Simulation summary

| Formula | Space group | Case | Functional | Result | experiment |
|---|---|---|---|---|---|
| hcp Cd | P63/mmc | - | r²SCAN | lowest zone-center optical phonon frequency (negative if imaginary) 36.46 cm-1 | - |
| wurtzite MgO | - | biaxial ε∥ = +1.5%, (11-20) plane | PBEsol | lowest zone-center optical phonon frequency (negative if imaginary) 181.2 cm-1 | - |
| CaCdCl4 | - | sheet, on the lattice of CaZnCl4 | MACE-MPA-0 (machine-learned potential) | lowest zone-center optical phonon frequency (negative if imaginary) 53.21 cm-1 | - |
| FeCo2Pt | C2/m, No. 12 | - | EAM (force field) | lowest zone-center optical phonon frequency (negative if imaginary) 47.44 cm-1 | - |
| zinc-blende ZnS | - | -0.75% [111] uniaxial strain | PBEsol | lowest zone-center optical phonon frequency (negative if imaginary) 281.8 cm-1; direction-averaged optical dielectric constant 6.063; orientationally averaged refractive index in the long-wavelength limit 2.462; linear birefringence (e-ray index minus o-ray index) -0.010 | unstrained ZnS (F-43m): electronic permittivity = 5.13; unstrained ZnS (wurtzite, P63mc): size of the birefringence = 0.004 (single crystal, at 1400 nm); unstrained ZnS (β, cubic, F-43m): refractive index = 2.368 (single crystal, at 589 nm) |
| GaAs | - | biaxial ε∥ = -1.5%, (001) plane | r²SCAN | lowest zone-center optical phonon frequency (negative if imaginary) 265.7 cm-1 | - |
| AlAgSTe | Pmm2 | - | PBEsol | lowest zone-center optical phonon frequency (negative if imaginary) -97.67 cm-1 | - |
| SnZnSe2 | P3m1, No. 156 | - | PET-OMat-S (machine-learned potential) | lowest zone-center optical phonon frequency (negative if imaginary) 21.92 cm-1 | - |